K2Au2SnS4 (P-1): theory against experiment

Volume. Calculations give 24.78 Å³/atom with DFT (LDA), 26.99 Å³/atom with HSEsol, 29.73 Å³/atom with vdW-DF2, 25.5 Å³/atom with HSE06+D3, 27.56 Å³/atom with r²SCAN0, 29.47 Å³/atom with DFT-PBE, 27.57 Å³/atom with DFT (r2SCAN), 27.27 Å³/atom with SCAN, 29.66 Å³/atom with BEEF-vdW, 29.01 Å³/atom with hybrid DFT (HSE06), 26.82 Å³/atom with r²SCAN+D4, 37.53 Å³/atom with revPBE, 26.61 Å³/atom with DFT-PBEsol and 28.21 Å³/atom with LAK. Experiment gives 26.85 Å³/atom (diffraction).

Band gap. Calculations give 2.03 eV with RPBE, 2.11 eV with HLE17, on the r²SCAN+rVV10 structure, 2.96 eV with mTASK, on the r²SCAN+rVV10 structure, 1.60 eV with vdW-DF-cx, 2.98 eV with G₀W₀@PBE, on the r²SCAN+rVV10 structure, 2.61 eV with HSE06 with spin-orbit coupling, on the r²SCAN+rVV10 structure, 1.47 eV with optB88-vdW, 1.57 eV with DFT-PBEsol, 1.43 eV with DFT (LDA), 1.70 eV with r²SCAN+rVV10's gap plus its shift to 300 K, by r²SCAN's harmonic phonons, and in part a learned potential's expansion of a structure that it relaxed and DFT didn't, on the r²SCAN+rVV10 structure, 1.23 eV with vdW-DF2, 1.64 eV with DFT-PBE, 3.10 eV with HISS, on the r²SCAN+rVV10 structure and 2.04 eV with DFT (r2SCAN). Measurements give 2.78 eV and 2.75 eV (triclinic).

Density. Calculations give 5.02 g/cm³ with r²SCAN+rVV10. In the lab it is 4.941 g/cm³ (triclinic, X-ray density from lattice parameters).